{"formula": "Ga5AlSb6", "sg": "P3m1", "xc": "PBE", "volume [Å³/atom]": 30.1}
{"formula": "orthorhombic Cu2CsCl3", "sg": "No. 63", "case": "+3% biaxial strain in the (001) plane", "xc": "PBE", "mean electron mass [m_e]": 0.43}
{"formula": "epsilon-TiH2", "sg": "No. 139", "case": "-0.8% biaxial strain in the (001) plane", "xc": "r²SCAN", "volume [Å³/atom]": 7.1, "lab value": "unstrained TiH2 (I4/mmm): volume 7.25 Å³/atom (diffraction)"}
{"formula": "monoclinic Nb3TaP4", "sg": "No. 5", "case": "+2.25% uniaxial strain along [100], other dimensions held", "xc": "PET-OMAD-S (machine-learned potential)", "energy relative to the unstrained cell [meV/atom]": 9.212, "uniaxial stress, positive in tension [GPa]": 8.261}